HSE06 gives BaIClF (I4/mmm, No. 139) a computed minimum vertical gap between the valence and conduction bands of 2.39 eV.
r2SCAN+U predicts that K2NiO3 (C2/c, No. 15) has a computed minimum vertical gap between the valence and conduction bands of 0.97 eV.
HSE06 predicts that BaHfN2 (P4/nmm) has a computed minimum vertical gap between the valence and conduction bands of 2.28 eV. In the lab, it shows a smallest direct gap of 2.18 eV (298 K, diffuse reflectance).
r2SCAN+rVV10 predicts that K2Si2S5 (R3, No. 146) has a computed minimum vertical gap between the valence and conduction bands of 3.63 eV.
HSE06 predicts that KB3C (Pnma, No. 62) has a computed minimum vertical gap between the valence and conduction bands of 1.97 eV.
r2SCAN+rVV10 predicts that C2H9N5Cl2 (P2_1/c, No. 14) has a computed minimum vertical gap between the valence and conduction bands of 4.22 eV.
r2SCAN predicts that Cu4GeO8 (F-43m, No. 216) has a computed minimum vertical gap between the valence and conduction bands of 1.21 eV.
HSE06 predicts that BaCo2O4 (Cmc2_1, No. 36) has a computed minimum vertical gap between the valence and conduction bands of 2.86 eV and a volumetric mass density of 4.99 g/cc.
HSE06 predicts that KLiB2O3F2 (R32, No. 155) has a computed minimum vertical gap between the valence and conduction bands of 7.89 eV.
HSE06 gives NaLiBa2F6 (Fm-3m, No. 225) a computed minimum vertical gap between the valence and conduction bands of 8.51 eV.
optB86b-vdW predicts that Se8IBr (P1, No. 1) has a computed minimum vertical gap between the valence and conduction bands of 0.90 eV.
r2SCAN+U predicts that Li6Mn3O2F8 (P-4m2, No. 115) has a computed minimum vertical gap between the valence and conduction bands of 2.53 eV.
HSE06 predicts that KWF7 (Fmm2, No. 42) has a computed minimum vertical gap between the valence and conduction bands of 5.42 eV.
HSE06 gives Ba4Bi2Te (I4/mmm, No. 139) a computed minimum vertical gap between the valence and conduction bands of 0.34 eV.
HSE06 predicts that Tl2LaBr5 (Pnma, No. 62) has a computed minimum vertical gap between the valence and conduction bands of 3.93 eV.
r2SCAN+U predicts that Cs2MnO3 (Cmcm) has a computed minimum vertical gap between the valence and conduction bands of 1.49 eV.
HSE06 predicts that BeCO3 (beryllium carbonate) (R3c, No. 161) has a computed minimum vertical gap between the valence and conduction bands of 7.13 eV.
HSE06 gives TeOF2 (P2_1, No. 4) a computed minimum vertical gap between the valence and conduction bands of 5.70 eV.
r2SCAN+rVV10 predicts that AlCr2VO6 (R3, No. 146) has a computed minimum vertical gap between the valence and conduction bands of 0.94 eV.
HSE06 gives RbNb(AsO4)2 (C2/m, No. 12) a computed minimum vertical gap between the valence and conduction bands of 4.14 eV.
HSE06 predicts that Cs6GaBi3 (P21/m) has a computed minimum vertical gap between the valence and conduction bands of 0.82 eV.
r2SCANh predicts that M-type lutetium orthotantalate has a computed minimum vertical gap between the valence and conduction bands of 5.68 eV, a volumetric mass density of 9.87 g/cc and an E_hull (compound itself excluded from the hull) of -61 meV/atom. Experimentally, LuTaO4 (phase not stated) has a density of 9.75 g/cm³.
HSE06 predicts that Cs3IO(IO3)2 (P1, No. 1) has a computed minimum vertical gap between the valence and conduction bands of 3.47 eV.
HSE06 predicts that LaB2O4Cl (P-1, No. 2) has a computed minimum vertical gap between the valence and conduction bands of 6.66 eV.
HSE06 predicts that Tl4OF2 (I-42d, No. 122) has a computed minimum vertical gap between the valence and conduction bands of 1.97 eV.
HSE06 predicts that Rb2BeF4 (Fddd) has a computed minimum vertical gap between the valence and conduction bands of 8.55 eV.
HSE06 predicts that LaLuAl2O6 (R32, No. 155) has a computed minimum vertical gap between the valence and conduction bands of 6.66 eV, a volumetric mass density of 7.40 g/cc and an E_hull (compound itself excluded from the hull) of 55 meV/atom.
HSE06 predicts that Na2GaAlTe4 (I-42m, No. 121) has a computed minimum vertical gap between the valence and conduction bands of 1.51 eV.
HSE06 gives SnSe (P63mc) a computed minimum vertical gap between the valence and conduction bands of 0.30 eV. Experimentally, SnSe (orthorhombic layered Pmcn, Pnma) has a smallest direct gap of 1.05 eV (300 K, polarised white-light reflection/transmission).
r2SCAN+rVV10 gives CoMoBr3Cl2 (P-1) a computed minimum vertical gap between the valence and conduction bands of 1.31 eV.
r2SCAN predicts that Si3O4Br2Cl2 (P1, No. 1) (NSP calculation) has a computed minimum vertical gap between the valence and conduction bands of 5.92 eV.
HSE06 gives LiTlBeF4 (P6_3, No. 173) a computed minimum vertical gap between the valence and conduction bands of 6.58 eV, a volumetric mass density of 4.72 g/cc and an E_hull (compound itself excluded from the hull) of -9 meV/atom.